According to r²SCAN, Ti2PdAl (P4/mmm, no. 123) has a V/N of 15.7 Å3/atom.

At the r²SCAN level, ZrMoZn4 (F-43m, no. 216) shows a V/N of 14.9 Å3/atom.

At the r²SCAN level, Ti3Rh4Al8 (Fm-3m) shows a V/N of 14.7 Å3/atom.

According to r2SCAN+U, CoGaAlO4 (P4122) has a V/N of 9.9 Å3/atom.

According to r2SCAN+rVV10, K2Li3I5 (C2/m, no. 12) has a V/N of 33.6 Å3/atom.

At the r²SCAN level, VW2Ru9 (P4/mmm) shows a V/N of 13.9 Å3/atom.

According to r2SCAN+rVV10, RbBa2Cl5 (Immm) has a V/N of 33.9 Å3/atom.

At the r²SCAN level, Sc6In5Ga (Cmmm) shows a V/N of 21.7 Å3/atom.

According to r²SCAN, SrPdScSe3 (Cmcm, no. 63) has a V/N of 23.1 Å3/atom.

According to r2SCAN+rVV10, NaPb2NpBr8 (P2/m, no. 10) has a V/N of 34.7 Å3/atom.

According to r²SCAN, Sc6CoAl2 (P-62m, no. 189) has a V/N of 21.0 Å3/atom.

According to r²SCAN, La2Fe2B2C (C2/m, no. 12) has a V/N of 15.4 Å3/atom.

According to r²SCAN, Nb3Fe8Ga (P3m1, no. 156) has a V/N of 13.4 Å3/atom.

According to r²SCAN, YFe2Si2B (P4/mmm, no. 123) has a V/N of 13.5 Å3/atom.

At the r²SCAN level, Sr2Ca2Pt3 (R-3m) shows a V/N of 25.9 Å3/atom.

According to r²SCAN, HfZr2Au (P4mm, no. 99) has a V/N of 21.3 Å3/atom.

At the r²SCAN level, Ca5Au3 (I4/mcm, no. 140) shows a V/N of 27.8 Å3/atom. Measurements on Ca5Au3 (I4/mcm) find a volume of 27.83 Å³/atom (diffraction).

According to r²SCAN, Cs3U2O6(AsO4) (C2/c, no. 15) has a V/N of 20.6 Å3/atom.

According to r²SCAN, Sc4Ir3Zn (I4/mmm, no. 139) has a V/N of 16.9 Å3/atom.

According to r²SCAN, Th2CoAu (P21/m, no. 11) has a V/N of 23.8 Å3/atom.

According to r²SCAN, KAlF4 (P21/m) has a V/N of 13.6 Å3/atom. In experiments on it, the volume is 13.58 Å³/atom (diffraction).

According to r²SCAN, Li3ZrV2Se6 (C2/m, no. 12) has a V/N of 19.5 Å3/atom.

At the r²SCAN level, La2ZrIr4Ga3 (P-4m2) shows a V/N of 19.8 Å3/atom.

At the r²SCAN level, RhIn2Sn (Cmcm) shows a V/N of 21.0 Å3/atom.

At the r²SCAN level, BaYNi10 (Pmmm, no. 47) shows a V/N of 14.1 Å3/atom.

According to r²SCAN, Mg6Ag5Zn (P2/m) has a V/N of 17.9 Å3/atom.

According to r2SCAN+rVV10, phenanthrene (C14H10) has a V/N of 9.4 Å3/atom. Experimentally, it has a volume of 10.09 Å³/atom (diffraction).

According to r²SCAN, La2PdAl3 (R-3m, no. 166) has a V/N of 21.4 Å3/atom.

According to r2SCAN+rVV10, Cs2Li2NpSe4 (C2/m) has a V/N of 28.9 Å3/atom.

According to r²SCAN, La3RhAuO (P21/m, no. 11) has a V/N of 27.0 Å3/atom.

At the r2SCAN+U level, Ag2PbNpCl8 (P-1, no. 2) shows a V/N of 29.2 Å3/atom.

At the r²SCAN level, Ag3Au2In (C2/c, no. 15) shows a V/N of 18.2 Å3/atom.